tantalum disilicide (P6/mmm, hexagonal)
functional: r2SCAN
E_form: 0.07 eV per atom
expt.: TaSi2 (P6222): formation enthalpy = -116 kJ/mol, or -0.401 eV/atom (298.15 K)

ordered HgS0.8Se0.2 (R3m, rhombohedral)
functional: PBE+D3
remark: doubtful: it includes the strain energy of another functional's geometry
E_form: -0.17 eV per atom

ZrTi3O8 (P1)
functional: SevenNet-l3i5+D3(BJ) (machine-learned potential)
E_form: -3.12 eV per atom

TiZr2Hf2Se10 (R-3m, rhombohedral)
functional: PBEsol
E_form: -1.00 eV per atom

TiZr2HfSi8 (Cm, monoclinic)
functional: r2SCAN
E_form: -0.59 eV per atom

NbTa2P3 (P3m1, trigonal)
functional: LAK
remark: doubtful: it includes the strain energy of another functional's geometry
E_form: -0.16 eV per atom

GeSn3O4 (P4mm)
functional: vdW-DF-cx
remark: doubtful: it includes the strain energy of another functional's geometry
E_form: -1.39 eV per atom

Pt2NbSe6 (C2/m, monoclinic)
functional: vdW-DF-cx
E_form: -0.42 eV per atom

ordered Cd0.8Hg0.2Se (I-4m2, tetragonal)
functional: rSCAN
E_form: -0.64 eV per atom

Nd2O2Se (P-3m1)
functional: PBEsol
E_form: -3.03 eV per atom

ordered Hf0.25Zr0.75Si (Pm, monoclinic)
functional: PBEsol
remark: doubtful: it includes the strain energy of another functional's geometry
E_form: -1.01 eV per atom

In2GaAs3 (I-4m2)
functional: PBE
E_form: -0.26 eV per atom

B4AlNP4 (R3m, rhombohedral)
functional: r2SCAN
E_form: -0.65 eV per atom

VTa2C3 (I4/mmm, tetragonal)
functional: PET-OMat-S (machine-learned potential)
E_form: -0.56 eV per atom

sodium yttrium fluoride (R-3m, rhombohedral)
functional: r2SCAN
remark: doubtful: it includes the strain energy of another functional's geometry
E_form: -3.97 eV per atom
expt.: NaYF4 (alloy, P-6): formation enthalpy = -2311 kJ/mol (298 K, oxide melt solution calorimetry)

manganese disulfide (Fd-3m, cubic)
functional: PBE
E_form: -0.57 eV per atom
expt.: MnS2 (Pa-3): formation enthalpy = -223.9 kJ/mol, or -0.7735 eV/atom (298 K)

PbSb4Te7 (P-3m1, trigonal)
functional: rVV10
E_form: -0.17 eV per atom

CdPb2SeTe2 (P-3m1, trigonal)
functional: PBE
E_form: -0.42 eV per atom

TiKAsCl2 (P-6m2, hexagonal)
functional: PBE
E_form: -1.22 eV per atom

MoSnSe4 (P3m1, trigonal)
functional: MS2
remark: doubtful: it includes the strain energy of another functional's geometry
E_form: -0.29 eV per atom

Ti2Si3C3Sn2 (R3m, rhombohedral)
functional: r2SCAN
E_form: 0.28 eV per atom

InGaO3 (R32, rhombohedral)
functional: PBE
remark: doubtful: it includes the strain energy of another functional's geometry
E_form: -1.63 eV per atom

GaInAl2O6 (P-3m1, trigonal)
functional: MACE-MPA-0+D3(BJ) (machine-learned potential)
E_form: -2.55 eV per atom

AlB5N3P3 (P-6m2, hexagonal)
functional: PET-OMat-S (machine-learned potential)
remark: doubtful: it includes the strain energy of another functional's geometry
E_form: 0.01 eV per atom